Computed values

When Mo4W2TaTi in R-3m, rhombohedral (+0.5% (0001) biaxial strain) is calculated with EAM (force field), the mean atomic volume is 16 Å^3/atom.

When CsCl-type LiAu in Pm-3m is calculated with PET-OMAD-S (machine-learned potential), the mean atomic volume is 14 Å^3/atom.

When WMoO6 in P4mm is calculated with WC, the mean atomic volume is 14 Å^3/atom.

We ran LAK on Ti2PbSrO6 in P4/mmm, tetragonal (under an applied pressure of 6 GPa) and found that its mean atomic volume is 12 Å^3/atom.

We ran LDA on CO2 in P6_222, hexagonal and found that its mean atomic volume is 8 Å^3/atom. In the lab, CO2 (Pa-3) shows a volume of 14.82 Å³/atom (150 K, diffraction).

When Pb2ZrSnO6 in Pmm2 (+0.75% uniaxial strain along [100]) is calculated with r2SCAN, the mean atomic volume is 14 Å^3/atom.

When BSb in P-6m2 is calculated with PBE+D2, the mean atomic volume is 21 Å^3/atom.

When natrite (Na2CO3) is calculated with PBE, the mean atomic volume is 12 Å^3/atom. In experiments on it, the volume is 11.39 Å³/atom (110 K, diffraction).